Calculated properties

Calculations on K₄SiGeP₄ (No. 23) with SevenNet-0 (machine-learned potential) (remark: without LO-TO splitting) yield a highest optical phonon frequency at Γ of 409 cm^-1.
Calculations on CdI2-type HfS₂ (+1.5% biaxial (0001) strain at constant perpendicular cell length) with rev-vdW-DF2 yield an energy relative to the unstrained structure of 4.810 meV atom⁻¹ and an average in-plane normal stress (+ tensile, − compressive) of 2.426 GPa.
With rVV10, we obtain for Y3C2 (C2/m) an average DOS within approximately ±0.4 eV of the Fermi level of 0.463 states/eV per atom.
With PET-MAD-S 1.6 (machine-learned potential), we obtain for GeS (No. 198) a volume per atom of 23.1 Å³/atom. Experiment gives GeS (Pnma) a volume of 20.54 Å³/atom (diffraction).
With MACE-MPA-0 (machine-learned potential), we obtain for Au₃Zn (No. 187) (remark: without LO-TO splitting) a highest optical phonon frequency at Γ of 178 cm^-1.
Calculations on CdSn₃Te₄ (No. 123) with GGA-PBEsol yield a volume per atom of 30.0 Å³/atom.
With r²SCAN, we obtain for TiZnNi6 (Cmmm) a min. optical phonon freq. at Γ (imag. as negative) of 102.2 cm^-1.
With PBE0@PBE, we obtain for half-Heusler LiMgSb a calculated minimum direct energy gap of 3.137 eV.
Calculations on CaGe₂O₅ (No. 2) (+2% biaxial (100) strain at constant perpendicular cell length) with GGA-PBEsol yield a min. optical phonon freq. at Γ (imag. as negative) of 92.31 cm^-1.
Calculations on Y₃Sc₂InN₆ (No. 12) with HSE (remark: doubtful) yield a conduction-band effective mass of 0.34 m0.
Calculations on Ru (No. 225) with GGA-PBEsol yield a unit-cell edge length a of 3.768 Å, a density of 12.55 g/cm³, an average nearest-neighbor distance of 2.665 Å and an average bond length from Ru to its 12 closest atoms of 2.665 Å. As measured, Ru (hcp, P63/mmc) has a density of 12.2 g/cm³ (293 K).
With GGA-PBEsol, we obtain for YZr₃Al₈ (No. 160) a formation energy per atom of -0.53 eV atom⁻¹.